| Compound | Space group | System | experiment | Functional | Remark | Calculated smallest direct gap [eV] |
|---|---|---|---|---|---|---|
| Zn<sub>2</sub>NCl | R3m, rhombohedral | - | Zn2NCl (Pna21): band gap = 3.21 eV | PBE+D3(BJ) | doubtful: the gap is so narrow that the bands may be crossed or inverted | 0.026 |
| SnSiO<sub>4</sub> | P-42<sub>1</sub>m, tetragonal | - | - | DFT (PBE) | - | 1.781 |
| In<sub>3</sub>Al<sub>2</sub>As<sub>2</sub>Sb<sub>3</sub> (100) | Imm2, orthorhombic | 4.4 Å film | - | DFT (r2SCAN) | - | 1.294 |
| SrMg<sub>2</sub>N<sub>2</sub> (11-20) | P-3m1, trigonal | 3.6 Å film | - | PBE0@PBE | - | 2.116 |
| BCT-ZnO (100) | - | 8.4 Å film | bulk ZnO (hexagonal, P63mc): band gap = 3.3 eV | HSE06@PBE | - | 2.795 |
| CaI2 | Pnnm | - | - | DFT (PBE) | - | 3.475 |
| β-Ga<sub>2</sub>O<sub>3</sub> | - | - | smallest direct gap = 4.9 eV (β, ARPES) | revPBE+D3(BJ) | - | 2.395 |
| Sb<sub>4</sub>Se<sub>3</sub>Te<sub>3</sub> | C2/m, monoclinic | two-dimensional crystal, 2 layers | - | PBE+D3 | - | 0.328 |
| WMo<sub>2</sub>S<sub>3</sub>Se<sub>3</sub> | Cm, monoclinic | - | - | HSE06@PBE | - | 1.974 |
| GaAlAs<sub>2</sub> (110) | Pmn2<sub>1</sub>, orthorhombic | 3.6 Å film | - | DFT (PBEsol) | - | 0.288 |
| Mg<sub>5</sub>S<sub>4</sub>Se | R3m, rhombohedral | - | - | hybrid DFT (HSE06) | - | 3.759 |
| thortveitite-type Cd<sub>2</sub>As<sub>2</sub>O<sub>7</sub> (110) | - | 16.7 Å film | - | PBE0@PBE | - | 4.476 |